We ran PBE+D3 on the (110) surface of antifluorite Rb2Se (Fm-3m) (5.7 Å film) and found that its calculated smallest valence-to-conduction band gap at the same k-point is 1.623 eV. We ran r2SCAN meta-GGA on CsCl-type KI(110) surface (t_film = 6.1 Å) and found that its calculated smallest valence-to-conduction band gap at the same k-point is 3.853 eV. Experimentally, bulk KI (Fm-3m) has a band gap of 6.3 eV (direct). When the (110) surface of NaLiAl2Se4 (C2221) (13.2 Å film) is calculated with HSE06@PBE, the calculated smallest valence-to-conduction band gap at the same k-point is 3.442 eV. When the (11-20) surface of SnSi2Ge3 (P3m1) (8.1 Å film, hydrogen-capped) is calculated with revPBE, the calculated smallest valence-to-conduction band gap at the same k-point is 1.357 eV. When B2 KCl is calculated with DFT-LDA, the calculated smallest valence-to-conduction band gap at the same k-point is 4.823 eV. When KCl (Fm-3m) is measured, the band gap is 8.1 eV (threshold of recombination-luminescence excitation). When ordered Si1.5Ge0.5C(110) surface (C2221, orthorhombic) (t_film = 13.6 Å) is calculated with HSE03, the calculated smallest valence-to-conduction band gap at the same k-point is 1.062 eV. When a 2D form of 6R-PbI2 (R-3m, rhombohedral) (3-layer) is calculated with HSE06@PBE, the calculated smallest valence-to-conduction band gap at the same k-point is 2.983 eV. Experiment gives PbI2 (P63mc) an optical gap of 2.58 eV (nanostructure, 3 layers, 3 nm, 4 K, exciton photoluminescence peak wavelength). When LiGaS2(11-20) surface (R3m, rhombohedral) (t_film = 5.4 Å) is calculated with DFT (PBE), the calculated smallest valence-to-conduction band gap at the same k-point is 2.417 eV. Experiment gives bulk LiGaS2 (Pna21) a band gap of 4.15 eV. When NaNbO3(11-20) surface (R3c, rhombohedral) (t_film = 5.4 Å) is calculated with DFT-LDA, the calculated smallest valence-to-conduction band gap at the same k-point is 3.408 eV. Experimentally, bulk NaNbO3 (Pbcm) has a smallest direct gap of 4.45 eV (295 K, spectroscopic ellipsometry). We ran HSE06@PBE on scheelite-type YAsO4(001) surface (t_film = 5.6 Å) and found that its calculated smallest valence-to-conduction band gap at the same k-point is 5.810 eV. When a 2D form of ordered In0.75Ga0.25Se (Cm, monoclinic) (layer number N = 1) is calculated with PBE+D4, the calculated smallest valence-to-conduction band gap at the same k-point is 1.714 eV. When a sheet of ε-InSe (P-6m2) (3 layers) is calculated with optB88-vdW, the calculated smallest valence-to-conduction band gap at the same k-point is 0.670 eV. Experiment gives InSe (P-6m2) an optical gap of 1.9 eV (film, 2 layers, 300 K, photoluminescence). We ran rev-vdW-DF2 on a 2D form of ordered GeTe0.5Se0.5 (Pmc21, orthorhombic) (3-layer) and found that its calculated smallest valence-to-conduction band gap at the same k-point is 0.465 eV. We ran PBE+D3(BJ) on a 2D form of ordered W0.25Mo0.75S2 (Pm, monoclinic) (2-layer) and found that its calculated smallest valence-to-conduction band gap at the same k-point is 1.494 eV. We ran HSE06 hybrid DFT on AlBAs2(11-20) surface (R3m, rhombohedral) (t_film = 7.4 Å) and found that its calculated smallest valence-to-conduction band gap at the same k-point is 1.715 eV. We ran DFT (PBE) on a thin (11-20)-oriented layer of NaBiS2 (~8 Å slab cut parallel to {110} of the cubic parent structure, with Y occupying the outermost Bi sites) and found that its calculated smallest valence-to-conduction band gap at the same k-point is 2.809 eV.